When unstrained ZrGeO4 (I41/a) is measured, the volume is 10.41 Å³/atom (diffraction). tetragonal zirconium germanate (ZrGeO4) [No. 119] (biaxially strained by +3% in the (110) plane) was studied in MACE-MPA-0+D3(BJ) (machine-learned potential), where its volume per atom equals 13 Å³/atom.
tetragonal MnPtFe6 [No. 123] was studied in PET-OMat-S (machine-learned potential), where its volume per atom equals 12 Å³/atom.
Within PET-OMat-S (machine-learned potential), tetragonal SnIn3 [No. 139] (remark: without LO-TO splitting) is found to have a highest-frequency Γ mode without LO–TO splitting of 100 1/cm.
Within DFT (r2SCAN), Hf3SiO8 [Cmmm] (Pmmn order) is found to have a mass density of 8.578 g/cm3, a mean nearest-neighbor separation of 1.915 angstrom, a lattice parameter along the a axis of 6.579 angstrom, a b lattice parameter of 6.589 angstrom and a c of 6.177 angstrom.
In experiments on ZrO2 (P21/c), the bulk modulus is 159 GPa (powder, 298 K, synchrotron X-ray diffraction under hydrostatic pressure). m-zirconia was studied in PET-OMat-S (machine-learned potential), where its bulk elastic modulus equals 191 GPa.
monoclinic NiPt3Si4 [No. 6] was studied in PET-OMat-S (machine-learned potential), where its G_Hill equals 64.34 GPa and its isotropic Young's modulus in the Voigt–Reuss–Hill (VRH) scheme equals 171.4 GPa.
Within DFT (PBE), tetragonal TiZrBa2O6 [No. 99] (remark: doubtful) is found to have a conduction-band effective mass of 0.73 m_0.
Within DFT (PBEsol), cubic IrNb3 [No. 223] is found to have a formation energy of -0.4 eV per atom.
rhombohedral InScY2N4 [No. 160] (biaxially strained by -3% in the (0001) plane) was studied in DFT (PBEsol), where its frequency of the lowest Γ-point optical mode (negative values denote imaginary frequencies) equals 95.55 1/cm.
SrHf5 [P2/m] (+2.25% uniaxial strain along [010], other dimensions held) was studied in PET-OMAD-S (machine-learned potential), where its energy relative to the unstrained structure equals 4.407 meV atom⁻¹ and its uniaxial stress (tension positive) equals 2.591 GPa.
tetragonal Al11Ni2TaTi2 [No. 99] (biaxially strained by +1% in the (100) plane) was studied in EAM (force field), where its volume per atom equals 16 Å³/atom.
Within PBE+D3(BJ), rhombohedral GaInPSb [No. 160] (uniaxially strained by +2.25% along [0001], zero transverse strain) is found to have a density of states within about 0.2 eV of the Fermi energy of 0.167 states/eV per atom and a mean Fermi velocity ⟨vF⟩ of 3.852 10⁵ m/s.
hexagonal WCrN2 [No. 187] (biaxially strained by -1% in the (0001) plane) was studied in DFT (PBE), where its magnetic moment equals 0.0 Bohr magnetons per atom.
tetragonal CoFeCeP2 [No. 119] was studied in DFT (r2SCAN), where its density of states within about 0.2 eV of the Fermi energy equals 1.054 states/eV per atom.
A nanosheet of SnMoS4 was studied in DFT (r2SCAN), where its electron work function equals 5.8 eV.
In experiments on unstrained NaBr (Fm-3m), the volume is 26.65 Å³/atom (305 K, diffraction). Within PW91, NaCl-type sodium bromide (biaxially strained by +3% in the (001) plane) is found to have a volume per atom of 29 Å³/atom.